First-principles data

Crystal	Space group	Theory	Remark	Result	expt.
orthorhombic Sn2Ge4SiC	Fmm2, orthorhombic	HSE06 hybrid DFT	-	formation energy per atom 0.3 eV/atom	-
trigonal Sn4S6TeSe	P3m1, trigonal	DFT-LDA	-	hole effective mass m_h* harmonically averaged over directions 0.494 m_e	-
orthorhombic MgCd4SSe4	Imm2, orthorhombic	DFT (PBEsol)	-	formation energy per atom -0.7 eV/atom	-
tetragonal AgSn2	I4/mcm, tetragonal	r2SCAN-L	-	formation energy per atom 0.1 eV/atom	-
tetragonal Na3Hg2In3Te8	P-4, tetragonal	AM05	-	effective mass of electrons 0.13 m_e	-
rock-salt CaO	-	DFT (PBEsol)	without LO-TO splitting	highest phonon wavenumber at q = 0 (without LO–TO splitting) 273 cm^-1	highest zone-centre phonon = 311 cm⁻¹
trigonal Li2TiF6	P-31m, trigonal	HSE06 hybrid DFT	-	theoretical minimum direct band gap 7.089 eV	-
trigonal HfPbSe3Te	P3m1, trigonal	r2SCAN+D3(BJ)	-	a-axis length 3.903 Å; c lattice constant 12.73 Å; mass density 7.418 g cm⁻³; average nearest-neighbor distance ⟨d_NN⟩ 2.776 Å; shortest Se–neighbor distance in the first coordination shell 2.672 Å; longest Se–X distance (X = first-shell neighbor) 2.806 Å	-